Relaxed structures from a DFT study of Re on Ga's site in GaAs (F-43m)

They can include metastable forms and reference structures, such as a clean host or a free molecule. Learned potentials proposed many of the starting structures, and made any amorphous part.

A periodic cell (As27Ga26Re), relaxed in HSE06 with forces of up to 0.10 eV/Å left:
54
Lattice="-8.502 0 8.502 0 8.502 8.502 -8.502 8.502 0" pbc="T T T"
Ga -2.819 0.03 2.819
Ga -5.664 2.846 2.822
Ga -8.491 5.677 2.834
As -4.242 4.251 4.244
As -7.072 7.098 4.246
As -9.906 9.931 4.251
Ga -5.668 0.03 5.666
Ga -8.49 2.837 5.666
Ga -2.823 2.845 5.664
Ga -11.33 5.686 5.658
Ga -5.655 5.675 5.655
Ga -8.492 8.507 5.663
As -7.07 4.265 7.069
As -9.907 7.09 7.081
As -4.247 7.097 7.072
As -12.737 9.929 7.082
As -7.079 9.929 7.08
As -9.909 12.767 7.078
Ga -11.322 2.837 8.501
Ga -5.667 2.837 8.484
Ga -14.156 5.677 8.499
Ga -8.494 5.666 8.494
Ga -2.831 5.679 8.486
Ga -11.325 8.507 8.495
Ga -5.663 8.507 8.493
Ga -8.494 11.351 8.494
Re -8.492 16.985 8.495
As -9.917 4.265 9.919
As -12.742 7.098 9.916
As -7.081 7.089 9.907
As -15.619 9.887 9.87
As -9.908 9.93 9.909
As -4.251 9.931 9.907
As -12.754 12.757 9.908
As -7.078 12.769 9.91
As -9.878 15.621 9.879
Ga -8.501 2.837 11.321
Ga -11.334 5.675 11.332
Ga -5.66 5.683 11.328
Ga -14.158 8.52 11.331
Ga -8.495 8.507 11.324
Ga -11.322 11.351 11.32
As -9.916 7.097 12.742
As -7.081 9.932 12.736
As -12.744 9.957 12.746
As -15.581 12.757 12.736
As -12.746 15.618 12.744
As -9.913 12.757 12.754
Ga -8.5 5.679 14.155
Ga -11.33 8.519 14.161
Ga -14.171 11.351 14.167
As -9.87 9.888 15.621
As -12.736 12.756 15.577
As -15.611 15.621 15.612

A periodic cell (As27Ga26Re, charge -2, net moment 2 μB), relaxed in HSE06:
54
Lattice="-8.502 0 8.502 0 8.502 8.502 -8.502 8.502 0" pbc="T T T"
As -4.242 4.257 4.243
As -7.08 7.082 4.224
As -9.906 9.929 4.224
Ga -8.491 8.508 5.642
Ga -5.664 5.684 5.667
Ga -11.333 11.321 5.659
As -7.075 4.251 7.077
As -9.915 7.095 7.074
As -4.22 7.085 7.08
As -12.769 9.927 7.083
As -7.071 9.925 7.072
As -9.921 12.751 7.067
Re -8.495 0.09 8.492
Ga -8.494 5.67 8.494
Ga -11.348 8.507 8.497
Ga -5.64 8.508 8.491
Ga -14.172 11.342 8.539
Ga -8.495 11.349 8.494
Ga -11.288 14.185 8.525
As -9.792 15.62 9.804
As -9.911 4.251 9.912
As -12.768 7.084 9.907
As -7.073 7.096 9.914
As -15.584 9.91 9.917
As -9.917 9.925 9.917
As -4.218 9.927 9.907
As -12.743 12.777 9.914
As -7.068 12.752 9.92
Ga -11.324 5.684 11.32
Ga -14.175 8.536 11.319
Ga -8.497 8.508 11.346
Ga -16.954 11.346 11.323
Ga -5.657 11.322 11.328
Ga -11.343 11.35 11.34
Ga -14.144 14.185 11.344
Ga -8.525 14.179 11.296
Ga -11.262 16.964 11.268
As -12.746 9.924 12.744
As -15.571 12.777 12.746
As -9.921 12.774 12.744
As -12.745 15.65 12.745
As -9.908 7.083 12.763
As -7.081 9.93 12.765
Ga -14.149 11.35 14.148
Ga -11.347 14.183 14.145
Ga -11.318 8.539 14.167
Ga -8.535 11.347 14.167
Ga -16.967 14.181 14.195
Ga -14.226 16.964 14.224
As -9.91 9.916 15.57
As -12.747 12.774 15.574
As -15.695 15.619 15.688
Ga -11.318 11.344 16.952
Ga -14.2 14.183 16.963

A periodic cell (As27Ga26Re, charge -2), relaxed in HSE06:
54
Lattice="-8.502 0 8.502 0 8.502 8.502 -8.502 8.502 0" pbc="T T T"
As -4.241 4.244 4.245
As -7.066 7.077 4.248
As -9.916 9.927 4.241
Ga -2.871 8.472 5.61
Ga -5.67 5.649 5.681
Ga -8.49 8.509 5.651
Ga -11.319 11.338 5.673
As -7.078 4.212 7.09
As -9.91 7.085 7.079
As -4.239 7.071 7.083
As -12.753 9.927 7.074
As -7.073 9.933 7.076
As -9.912 12.78 7.074
Re -8.55 0.227 8.442
Ga -8.495 5.65 8.493
Ga -11.341 8.509 8.497
Ga -5.65 8.51 8.491
Ga -8.492 11.367 8.496
Ga -11.266 14.228 8.543
Ga -14.173 11.291 8.554
As -9.743 15.715 9.786
As -9.898 4.212 9.909
As -12.744 7.079 9.922
As -7.076 7.084 9.91
As -15.561 9.785 9.941
As -9.913 9.933 9.913
As -4.231 9.921 9.916
As -12.741 12.773 9.901
As -7.068 12.777 9.921
Ga -11.311 5.649 11.314
Ga -8.497 8.51 11.334
Ga -16.941 11.295 11.325
Ga -5.664 11.331 11.319
Ga -11.336 11.358 11.339
Ga -14.147 14.173 11.34
Ga -8.526 14.221 11.293
Ga -11.267 16.966 11.278
Ga -14.123 8.508 11.372
As -9.904 7.069 12.743
As -12.739 9.937 12.75
As -15.582 12.774 12.749
As -9.914 12.784 12.736
As -12.746 15.633 12.745
As -7.069 9.921 12.751
Ga -8.527 11.332 14.139
Ga -11.343 14.175 14.15
Ga -14.148 11.358 14.155
Ga -16.947 14.226 14.217
Ga -14.215 16.966 14.221
As -10.009 9.896 15.465
As -12.754 12.785 15.583
As -15.713 15.716 15.741
Ga -11.342 11.328 16.956
Ga -14.205 14.224 16.964

A periodic cell (As27Ga26Re, charge +1, net moment 3 μB), relaxed in HSE06:
54
Lattice="-8.502 0 8.502 0 8.502 8.502 -8.502 8.502 0" pbc="T T T"
Ga -5.652 5.676 0.029
Ga -2.846 0.058 2.846
Ga -5.672 2.846 2.83
Ga -0.015 2.828 2.844
Ga -2.826 5.645 2.83
Ga -8.478 5.676 2.853
Ga -5.612 8.471 2.891
As -4.249 4.245 4.252
As -7.075 7.083 4.271
As -9.909 9.919 4.272
Ga -2.884 8.475 5.617
Ga -5.658 0.059 5.655
Ga -2.828 2.847 5.673
Ga -5.673 5.645 5.675
Ga -11.331 5.675 5.674
Ga -0.027 5.68 5.654
Ga -8.494 8.497 5.684
Ga -5.675 11.341 5.677
As -7.097 4.233 7.092
As -9.914 7.082 7.09
As -4.27 7.087 7.076
As -12.732 9.919 7.094
As -7.087 9.927 7.089
As -9.911 12.762 7.09
Re -8.503 0.041 8.502
Ga -5.663 2.826 8.483
Ga -8.502 5.663 8.502
Ga -2.846 5.68 8.469
Ga -11.321 8.497 8.509
Ga -5.682 8.498 8.497
Ga -8.499 11.342 8.505
Ga -2.844 11.331 8.512
As -9.909 4.233 9.91
As -12.732 7.083 9.931
As -7.088 7.081 9.915
As -9.915 9.927 9.916
As -4.269 9.921 9.91
As -12.755 12.756 9.917
As -7.088 12.765 9.918
As -9.893 15.621 9.902
As -15.554 9.83 9.955
Ga -5.673 5.674 11.329
Ga -8.507 8.498 11.32
Ga -11.328 11.341 11.327
As -9.926 7.087 12.734
As -7.095 9.922 12.735
As -12.75 9.95 12.755
As -15.585 12.756 12.753
As -9.924 12.758 12.754
As -12.753 15.594 12.753
Ga -8.496 11.334 14.156
As -9.951 9.848 15.55
As -12.751 12.758 15.586
As -15.603 15.622 15.614

A periodic cell (As27Ga26Re, charge +1, net moment 1 μB), relaxed in HSE06 with forces of up to 0.14 eV/Å left:
54
Lattice="-8.502 0 8.502 0 8.502 8.502 -8.502 8.502 0" pbc="T T T"
Ga -2.831 2.836 0.032
Ga -5.639 5.651 0.023
Ga -2.849 0.05 2.848
Ga -5.673 2.844 2.837
Ga -0.04 2.85 2.845
Ga -2.843 5.668 2.844
Ga -5.658 8.495 2.844
Ga -8.475 5.656 2.854
As -4.249 4.244 4.253
As -7.083 7.092 4.258
As -9.906 9.917 4.268
Ga -0.031 5.657 5.647
Ga -5.655 0.049 5.655
Ga -8.466 2.848 5.659
Ga -2.827 2.841 5.666
Ga -11.333 5.68 5.676
Ga -5.66 5.667 5.656
Ga -8.496 8.498 5.683
Ga -2.839 8.493 5.662
Ga -5.676 11.336 5.68
As -7.078 4.268 7.081
As -9.914 7.084 7.091
As -4.262 7.09 7.081
As -12.735 9.922 7.091
As -7.086 9.924 7.091
As -9.916 12.753 7.09
Ga -5.669 2.838 8.469
Ga -8.501 5.668 8.502
Ga -2.86 5.655 8.475
Ga -11.325 8.499 8.505
Ga -5.678 8.499 8.501
Ga -8.501 11.337 8.503
Re -8.495 16.954 8.506
As -9.925 4.269 9.924
As -12.742 7.091 9.923
As -7.089 7.083 9.914
As -15.641 9.882 9.872
As -9.915 9.924 9.915
As -4.269 9.924 9.915
As -12.767 12.741 9.921
As -7.085 12.755 9.916
As -9.921 15.607 9.898
Ga -5.672 5.678 11.328
Ga -8.505 8.498 11.321
Ga -11.329 11.336 11.322
As -9.92 7.093 12.744
As -7.094 9.918 12.737
As -15.577 12.748 12.747
As -12.75 9.95 12.756
As -9.932 12.747 12.761
As -12.754 15.593 12.753
As -9.86 9.875 15.643
As -12.734 12.738 15.582
As -15.587 15.602 15.608

A periodic cell (As27Ga26Re, charge +2, net moment 2 μB), relaxed in DD-RSH-CAM with forces of up to 0.13 eV/Å left:
54
Lattice="-8.502 0 8.502 0 8.502 8.502 -8.502 8.502 0" pbc="T T T"
Ga -2.848 2.855 0.061
Ga -5.636 5.647 0.051
Ga -5.669 2.848 2.838
Ga -0.055 2.856 2.847
Ga -2.842 5.672 2.845
Ga -5.655 8.486 2.846
Ga -2.865 0.072 2.864
Ga -8.458 5.648 2.864
As -4.249 4.251 4.253
As -7.082 7.098 4.258
As -9.907 9.916 4.273
Ga -5.637 0.072 5.637
Ga -0.049 5.648 5.637
Ga -2.832 2.845 5.665
Ga -8.45 2.853 5.657
Ga -11.324 5.676 5.681
Ga -5.661 5.672 5.656
Ga -8.496 8.498 5.685
Ga -2.846 8.485 5.658
Ga -5.681 11.329 5.681
As -7.089 4.277 7.086
As -9.916 7.089 7.087
As -4.264 7.098 7.08
As -12.726 9.917 7.093
As -7.086 9.92 7.088
As -9.909 12.742 7.092
Ga -5.652 2.857 8.439
Ga -2.866 5.648 8.446
Ga -8.501 5.688 8.502
Ga -11.318 8.498 8.507
Ga -5.685 8.499 8.498
Ga -8.501 11.321 8.503
Re -8.492 16.914 8.511
As -15.654 9.882 9.845
As -9.916 4.277 9.918
As -12.741 7.097 9.924
As -7.086 7.089 9.918
As -9.916 9.92 9.918
As -4.276 9.919 9.913
As -12.759 12.744 9.927
As -7.092 12.744 9.914
As -9.93 15.602 9.919
Ga -5.679 5.677 11.323
Ga -8.506 8.499 11.32
Ga -11.323 11.329 11.323
As -9.922 7.099 12.744
As -7.095 9.919 12.732
As -15.577 12.745 12.747
As -12.751 9.947 12.754
As -9.929 12.744 12.762
As -12.752 15.577 12.754
As -12.744 12.743 15.579
As -15.579 15.601 15.582
As -9.841 9.866 15.674

A periodic cell (As27Ga26Re, charge -1, net moment 1 μB), relaxed in DD-RSH-CAM:
54
Lattice="-8.502 0 8.502 0 8.502 8.502 -8.502 8.502 0" pbc="T T T"
Ga -5.657 2.843 2.827
Ga -8.504 5.706 2.812
Ga -11.292 8.498 2.801
As -4.238 4.261 4.248
As -9.908 9.933 4.247
As -7.066 7.091 4.252
Ga -11.331 5.684 5.658
Ga -5.664 5.667 5.676
Ga -14.189 8.498 5.696
Ga -8.487 8.514 5.66
Ga -11.321 11.347 5.668
As -7.077 4.237 7.085
As -9.904 7.095 7.084
As -4.24 7.091 7.08
As -12.742 9.932 7.08
As -7.073 9.937 7.083
As -9.909 12.776 7.077
Re -8.503 0.111 8.487
Ga -14.179 5.707 8.486
Ga -8.49 5.664 8.497
Ga -11.328 8.514 8.5
Ga -5.652 8.514 8.496
Ga -14.165 11.321 8.524
Ga -8.489 11.365 8.499
Ga -11.296 14.212 8.514
As -9.811 15.667 9.837
As -9.901 4.237 9.912
As -12.737 7.092 9.921
As -7.075 7.095 9.913
As -15.562 9.847 9.934
As -9.905 9.937 9.914
As -4.235 9.931 9.916
As -12.739 12.775 9.907
As -7.067 12.776 9.922
Ga -11.313 5.667 11.323
Ga -8.492 8.514 11.335
Ga -16.965 11.324 11.33
Ga -11.325 11.359 11.333
Ga -14.152 14.184 11.337
Ga -14.13 8.512 11.362
As -9.908 7.091 12.747
As -9.908 12.78 12.743
As -12.742 15.626 12.748
As -7.071 9.932 12.751
As -12.739 9.95 12.751
As -15.579 12.776 12.752
Ga -11.35 8.508 14.138
Ga -8.516 11.336 14.157
Ga -14.155 11.359 14.165
Ga -16.974 14.211 14.191
As -9.938 9.886 15.544
As -12.745 12.78 15.586
As -15.657 15.668 15.677
Ga -11.327 11.333 16.974

A periodic cell (As27Ga26Re, charge +4), relaxed in DD-RSH-CAM:
54
Lattice="-8.502 0 8.502 0 8.502 8.502 -8.502 8.502 0" pbc="T T T"
Ga -2.85 2.87 0.059
Ga -5.634 5.653 0.062
Ga -5.637 2.857 2.827
Ga -8.47 5.656 2.845
Ga -2.853 0.022 2.852
Ga -0.059 2.865 2.865
Ga -2.842 5.691 2.853
Ga -5.652 8.497 2.874
As -4.246 4.249 4.255
As -7.093 7.074 4.256
As -9.907 9.883 4.256
Ga -5.634 0.048 5.635
Ga -2.819 2.841 5.633
Ga -8.441 2.899 5.623
Ga -0.056 5.647 5.637
Ga -2.869 8.493 5.649
Ga -11.343 5.683 5.68
Ga -5.667 5.682 5.661
Ga -8.504 8.504 5.683
Ga -5.695 11.347 5.696
As -7.095 4.287 7.092
As -9.927 7.066 7.087
As -4.259 7.078 7.087
As -12.734 9.908 7.077
As -7.09 9.886 7.092
As -9.914 12.716 7.086
Ga -5.64 2.88 8.436
Ga -2.859 5.639 8.452
Ga -8.511 5.704 8.517
Ga -11.323 8.526 8.496
Ga -5.678 8.507 8.505
Ga -8.495 11.334 8.496
Re -8.493 16.967 8.518
As -15.627 9.88 9.835
As -9.916 4.266 9.924
As -12.738 7.091 9.928
As -7.081 7.072 9.928
As -9.917 9.907 9.916
As -4.256 9.892 9.912
As -12.763 12.743 9.928
As -7.088 12.72 9.919
As -9.919 15.593 9.876
Ga -5.676 5.676 11.335
Ga -8.492 8.53 11.32
Ga -11.327 11.352 11.315
As -9.913 7.097 12.743
As -7.076 9.91 12.738
As -12.752 9.962 12.757
As -15.582 12.736 12.754
As -9.948 12.749 12.752
As -12.763 15.571 12.76
As -12.751 12.729 15.591
As -15.623 15.623 15.646
As -9.821 9.858 15.657

A periodic cell (As27Ga26Re, charge -4), relaxed in DD-RSH-CAM:
54
Lattice="-8.502 0 8.502 0 8.502 8.502 -8.502 8.502 0" pbc="T T T"
Ga -5.633 8.45 2.874
As -4.253 4.265 4.248
As -7.1 7.03 4.25
As -9.916 9.918 4.254
Ga -2.896 8.457 5.6
Ga -5.709 5.623 5.715
Ga -8.492 8.483 5.658
Ga -11.332 11.338 5.679
As -7.087 4.138 7.117
As -4.248 7.036 7.091
As -9.906 7.052 7.099
As -12.758 9.916 7.091
As -7.08 9.925 7.083
As -9.931 12.8 7.073
Re -8.526 0.383 8.48
Ga -8.492 5.586 8.511
Ga -11.349 8.483 8.512
Ga -5.65 8.488 8.494
Ga -8.505 11.381 8.5
Ga -14.165 11.266 8.611
Ga -11.236 14.247 8.591
As -9.716 15.806 9.723
As -9.887 4.137 9.913
As -12.758 7.032 9.905
As -7.085 7.062 9.917
As -9.923 9.924 9.923
As -4.242 9.918 9.921
As -12.733 12.787 9.913
As -7.084 12.81 9.919
As -15.512 9.808 10.009
Ga -8.603 14.24 11.245
Ga -11.292 5.622 11.29
Ga -16.901 11.269 11.348
Ga -5.682 11.346 11.314
Ga -11.259 16.952 11.27
Ga -8.51 8.487 11.352
Ga -11.356 11.35 11.359
Ga -14.143 14.151 11.359
As -12.771 9.926 12.736
As -9.911 12.768 12.747
As -9.912 7.033 12.752
As -7.079 9.919 12.753
As -15.584 12.786 12.769
As -12.745 15.635 12.76
Ga -8.568 11.279 14.185
Ga -14.146 11.351 14.153
Ga -11.35 14.139 14.16
Ga -14.241 16.951 14.243
Ga -16.915 14.241 14.263
As -10.036 9.848 15.454
As -12.761 12.769 15.604
As -15.795 15.807 15.781
Ga -11.312 11.274 16.929
Ga -14.268 14.246 16.901

A periodic cell (As27Ga26Re, charge -3, net moment 1 μB), relaxed in DD-RSH-CAM:
54
Lattice="-8.502 0 8.502 0 8.502 8.502 -8.502 8.502 0" pbc="T T T"
Ga -5.639 8.498 2.858
As -4.242 4.246 4.25
As -7.078 7.055 4.24
As -9.908 9.922 4.239
Ga -8.486 8.495 5.649
Ga -2.862 8.476 5.621
Ga -5.678 5.647 5.692
Ga -11.322 11.324 5.678
As -7.078 4.194 7.097
As -9.91 7.076 7.085
As -4.228 7.053 7.092
As -12.763 9.92 7.088
As -7.072 9.927 7.078
As -9.919 12.777 7.074
Re -8.539 0.287 8.459
Ga -8.493 5.632 8.5
Ga -11.347 8.495 8.507
Ga -5.643 8.498 8.491
Ga -8.493 11.367 8.5
Ga -14.174 11.291 8.584
Ga -11.246 14.225 8.572
As -9.718 15.737 9.747
As -9.897 4.193 9.914
As -12.759 7.057 9.915
As -7.076 7.079 9.915
As -9.916 9.926 9.92
As -4.225 9.918 9.915
As -12.739 12.781 9.909
As -7.068 12.78 9.926
As -15.55 9.817 9.963
Ga -11.305 5.647 11.31
Ga -8.502 8.497 11.348
Ga -16.919 11.296 11.331
Ga -5.666 11.324 11.322
Ga -11.348 11.353 11.35
Ga -8.56 14.221 11.268
Ga -11.248 16.95 11.262
Ga -14.14 14.168 11.352
As -12.748 9.923 12.747
As -9.917 12.781 12.738
As -9.901 7.05 12.759
As -7.076 9.919 12.761
As -15.578 12.781 12.756
As -12.746 15.65 12.751
Ga -14.143 11.353 14.149
Ga -11.351 14.166 14.148
Ga -8.549 11.321 14.158
Ga -16.925 14.219 14.242
Ga -14.24 16.948 14.245
As -10.009 9.895 15.472
As -12.758 12.783 15.586
As -15.764 15.737 15.769
Ga -11.328 11.317 16.939
Ga -14.237 14.227 16.933

A periodic cell (As27Ga26Re, charge +4, net moment 2 μB), relaxed in DD-RSH-CAM with forces of up to 0.13 eV/Å left:
54
Lattice="-8.502 0 8.502 0 8.502 8.502 -8.502 8.502 0" pbc="T T T"
Ga -2.853 2.87 0.062
Ga -5.637 5.647 0.053
Ga -5.656 2.857 2.848
Ga -2.868 0.045 2.867
Ga -0.06 2.865 2.855
Ga -8.455 5.648 2.861
As -4.246 4.255 4.255
As -7.085 7.084 4.255
As -9.924 9.908 4.264
Ga -5.633 0.046 5.635
Ga -8.445 2.869 5.648
Ga -0.054 5.644 5.638
Ga -2.84 2.849 5.659
Ga -11.333 5.673 5.67
Ga -5.663 5.693 5.662
Ga -8.512 8.524 5.673
Ga -5.686 11.349 5.681
As -7.084 4.272 7.082
As -9.924 7.061 7.081
As -4.259 7.089 7.083
As -12.735 9.91 7.077
As -7.09 9.89 7.091
As -9.916 12.721 7.085
Ga -5.646 2.866 8.436
Ga -2.867 5.642 8.442
Ga -8.5 5.702 8.503
Ga -11.328 8.525 8.491
Ga -5.673 8.528 8.515
Ga -8.501 11.345 8.503
Re -8.493 16.937 8.511
As -9.919 4.272 9.923
As -12.744 7.084 9.923
As -7.079 7.066 9.924
As -15.633 9.909 9.866
As -9.913 9.89 9.915
As -4.266 9.914 9.929
As -12.754 12.733 9.921
As -7.084 12.72 9.922
As -9.929 15.586 9.914
Ga -11.337 5.694 11.345
Ga -5.673 5.669 11.332
Ga -14.158 8.507 11.347
Ga -8.488 8.527 11.332
Ga -11.322 11.349 11.319
As -9.917 7.09 12.749
As -7.077 9.913 12.743
As -12.753 9.934 12.753
As -15.583 12.734 12.752
As -9.926 12.731 12.753
As -12.754 15.56 12.752
Ga -11.347 8.508 14.16
As -12.754 12.73 15.583
As -15.584 15.586 15.585
As -9.861 9.894 15.652

A periodic cell (As27Ga26Re, net moment 2 μB), relaxed in DD-RSH-CAM with forces of up to 0.11 eV/Å left:
54
Lattice="-8.502 0 8.502 0 8.502 8.502 -8.502 8.502 0" pbc="T T T"
Ga -2.801 0.007 2.802
Ga -5.665 2.843 2.825
Ga -8.488 5.697 2.82
Ga -5.611 8.488 2.877
As -4.242 4.254 4.244
As -9.909 9.924 4.247
As -7.07 7.088 4.257
Ga -5.686 0.008 5.685
Ga -2.82 2.845 5.661
Ga -11.332 5.683 5.658
Ga -5.668 5.655 5.672
Ga -8.49 8.51 5.665
As -7.085 4.234 7.087
As -9.91 7.092 7.079
As -4.253 7.087 7.074
As -12.741 9.928 7.075
As -7.077 9.933 7.081
As -9.909 12.77 7.077
Re -8.496 0.13 8.487
Ga -14.174 5.696 8.497
Ga -8.494 5.669 8.493
Ga -2.808 5.7 8.49
Ga -11.328 8.51 8.495
Ga -5.661 8.51 8.493
Ga -14.166 11.319 8.502
Ga -8.492 11.356 8.496
As -9.828 15.655 9.836
As -9.906 4.235 9.898
As -12.735 7.087 9.915
As -7.078 7.091 9.908
As -9.91 9.933 9.908
As -4.246 9.928 9.914
As -12.745 12.769 9.901
As -7.076 12.773 9.915
As -15.544 9.838 9.964
Ga -11.32 5.656 11.316
Ga -5.657 5.681 11.328
Ga -8.497 8.511 11.322
Ga -16.998 11.332 11.332
Ga -11.326 11.352 11.322
As -9.917 7.09 12.73
As -7.078 9.925 12.743
As -12.741 9.953 12.748
As -15.582 12.77 12.748
As -9.913 12.773 12.741
As -12.746 15.618 12.744
Ga -11.371 8.489 14.118
Ga -8.499 11.337 14.15
Ga -8.504 5.699 14.17
Ga -14.164 11.352 14.167
As -9.954 9.865 15.522
As -12.746 12.772 15.583
As -15.654 15.65 15.66
Ga -11.334 11.325 16.983

A periodic cell (As27Ga26Re), relaxed in DD-RSH-CAM with forces of up to 0.10 eV/Å left:
54
Lattice="-8.502 0 8.502 0 8.502 8.502 -8.502 8.502 0" pbc="T T T"
Ga -2.819 0.032 2.818
Ga -5.665 2.847 2.821
Ga -8.491 5.679 2.834
As -4.242 4.251 4.244
As -7.07 7.098 4.246
As -9.905 9.931 4.252
Ga -5.668 0.032 5.666
Ga -8.492 2.835 5.667
Ga -2.822 2.845 5.665
Ga -11.331 5.686 5.658
Ga -5.656 5.673 5.655
Ga -8.492 8.507 5.664
As -7.071 4.263 7.069
As -9.906 7.089 7.081
As -4.247 7.098 7.07
As -12.736 9.93 7.083
As -7.078 9.93 7.08
As -9.908 12.769 7.079
Ga -11.32 2.835 8.499
Ga -5.668 2.834 8.486
Ga -14.156 5.679 8.499
Ga -8.494 5.664 8.494
Ga -2.831 5.68 8.486
Ga -11.325 8.506 8.496
Ga -5.663 8.506 8.493
Ga -8.493 11.351 8.494
Re -8.491 16.982 8.496
As -9.917 4.263 9.919
As -12.742 7.098 9.917
As -7.081 7.089 9.907
As -15.623 9.883 9.866
As -9.908 9.93 9.909
As -4.252 9.932 9.906
As -12.754 12.757 9.908
As -7.079 12.77 9.91
As -9.877 15.625 9.877
Ga -8.499 2.835 11.32
Ga -11.333 5.674 11.332
Ga -5.66 5.683 11.328
Ga -14.159 8.522 11.331
Ga -8.496 8.506 11.324
Ga -11.322 11.352 11.32
As -9.917 7.098 12.742
As -7.083 9.933 12.736
As -12.744 9.957 12.746
As -15.581 12.758 12.736
As -12.746 15.619 12.744
As -9.913 12.758 12.754
Ga -8.5 5.68 14.155
Ga -11.328 8.521 14.162
Ga -14.17 11.352 14.167
As -9.865 9.882 15.626
As -12.736 12.757 15.578
As -15.612 15.625 15.613

A periodic cell (As27Ga26Re, charge -2, net moment 2 μB), relaxed in DD-RSH-CAM:
54
Lattice="-8.502 0 8.502 0 8.502 8.502 -8.502 8.502 0" pbc="T T T"
As -4.242 4.258 4.243
As -7.08 7.081 4.224
As -9.905 9.93 4.223
Ga -8.491 8.507 5.642
Ga -5.664 5.684 5.667
Ga -11.334 11.32 5.658
As -7.075 4.25 7.077
As -9.914 7.095 7.075
As -4.219 7.084 7.08
As -12.771 9.927 7.084
As -7.071 9.925 7.072
As -9.922 12.749 7.066
Re -8.495 0.092 8.492
Ga -8.494 5.669 8.494
Ga -11.348 8.507 8.497
Ga -5.639 8.508 8.491
Ga -14.174 11.341 8.54
Ga -8.495 11.348 8.494
Ga -11.287 14.185 8.525
As -9.789 15.622 9.801
As -9.911 4.25 9.912
As -12.768 7.083 9.907
As -7.073 7.097 9.913
As -15.586 9.906 9.915
As -9.917 9.925 9.917
As -4.217 9.928 9.906
As -12.743 12.778 9.914
As -7.067 12.751 9.921
Ga -11.323 5.683 11.319
Ga -14.175 8.535 11.319
Ga -8.497 8.508 11.346
Ga -16.953 11.345 11.322
Ga -5.655 11.321 11.328
Ga -11.343 11.35 11.34
Ga -14.144 14.187 11.344
Ga -8.526 14.179 11.295
Ga -11.26 16.964 11.266
As -12.746 9.924 12.744
As -15.571 12.778 12.746
As -9.921 12.775 12.744
As -12.745 15.653 12.745
As -9.908 7.082 12.764
As -7.081 9.93 12.766
Ga -14.149 11.35 14.148
Ga -11.347 14.184 14.146
Ga -11.317 8.539 14.168
Ga -8.536 11.347 14.168
Ga -16.967 14.181 14.196
Ga -14.228 16.964 14.226
As -9.908 9.913 15.571
As -12.747 12.775 15.574
As -15.699 15.621 15.691
Ga -11.316 11.343 16.95
Ga -14.202 14.184 16.963

A periodic cell (As27Ga26Re, charge -2), relaxed in DD-RSH-CAM:
54
Lattice="-8.502 0 8.502 0 8.502 8.502 -8.502 8.502 0" pbc="T T T"
As -4.241 4.246 4.245
As -7.065 7.076 4.25
As -9.917 9.928 4.239
Ga -8.49 8.51 5.649
Ga -2.874 8.467 5.607
Ga -5.672 5.646 5.684
Ga -11.32 11.338 5.672
As -7.08 4.208 7.093
As -9.91 7.087 7.08
As -4.241 7.069 7.085
As -12.755 9.927 7.073
As -7.074 9.934 7.076
As -9.913 12.781 7.073
Re -8.552 0.235 8.439
Ga -8.495 5.65 8.493
Ga -11.342 8.51 8.497
Ga -5.65 8.511 8.491
Ga -8.492 11.369 8.496
Ga -11.264 14.231 8.544
Ga -14.176 11.287 8.557
As -9.737 15.719 9.781
As -9.896 4.208 9.908
As -12.743 7.078 9.923
As -7.077 7.086 9.909
As -15.562 9.776 9.941
As -9.914 9.934 9.912
As -4.228 9.92 9.916
As -12.741 12.775 9.899
As -7.067 12.777 9.923
Ga -11.308 5.646 11.312
Ga -8.497 8.511 11.334
Ga -16.937 11.292 11.323
Ga -5.662 11.329 11.321
Ga -11.335 11.36 11.338
Ga -14.147 14.174 11.339
Ga -8.526 14.223 11.291
Ga -11.265 16.962 11.276
Ga -14.12 8.507 11.375
As -9.903 7.067 12.741
As -15.583 12.775 12.75
As -9.912 12.787 12.735
As -12.746 15.634 12.745
As -12.739 9.94 12.751
As -7.068 9.92 12.753
Ga -8.529 11.33 14.14
Ga -14.149 11.36 14.156
Ga -16.946 14.228 14.219
Ga -11.342 14.177 14.151
Ga -14.218 16.962 14.223
As -10.013 9.892 15.461
As -12.756 12.788 15.585
As -15.718 15.721 15.747
Ga -11.34 11.326 16.954
Ga -14.208 14.227 16.965

A periodic cell (As27Ga26Re, charge +1, net moment 3 μB), relaxed in DD-RSH-CAM:
54
Lattice="-8.502 0 8.502 0 8.502 8.502 -8.502 8.502 0" pbc="T T T"
Ga -5.653 5.679 0.029
Ga -2.846 0.06 2.845
Ga -5.673 2.845 2.83
Ga -2.824 5.643 2.829
Ga -8.513 11.327 2.84
Ga -8.478 5.678 2.851
Ga -5.61 8.471 2.893
As -4.25 4.245 4.252
As -7.075 7.084 4.272
As -9.907 9.92 4.272
Ga -2.885 8.476 5.615
Ga -5.658 0.06 5.656
Ga -2.828 2.847 5.673
Ga -5.674 5.643 5.676
Ga -11.33 5.675 5.675
Ga -0.027 5.683 5.656
Ga -8.494 8.496 5.684
Ga -5.676 11.341 5.679
As -7.098 4.23 7.093
As -9.914 7.082 7.091
As -4.271 7.087 7.075
As -12.732 9.92 7.095
As -7.087 9.927 7.09
As -9.911 12.763 7.091
Re -8.502 0.041 8.502
Ga -5.666 2.823 8.486
Ga -8.502 5.662 8.502
Ga -2.844 5.683 8.47
Ga -11.321 8.496 8.51
Ga -5.682 8.498 8.497
Ga -8.499 11.342 8.505
Ga -2.84 11.328 8.507
As -9.909 4.23 9.908
As -12.731 7.083 9.931
As -7.088 7.081 9.914
As -9.915 9.927 9.916
As -4.269 9.923 9.908
As -12.754 12.756 9.916
As -7.088 12.766 9.918
As -9.893 15.624 9.903
As -15.551 9.825 9.958
Ga -5.674 5.673 11.329
Ga -8.507 8.498 11.32
Ga -11.327 11.341 11.326
As -9.927 7.088 12.734
As -7.097 9.923 12.735
As -12.75 9.954 12.755
As -15.586 12.757 12.754
As -9.923 12.759 12.753
As -12.753 15.593 12.753
Ga -8.501 11.33 14.159
As -9.953 9.844 15.548
As -12.751 12.759 15.587
As -15.602 15.625 15.615
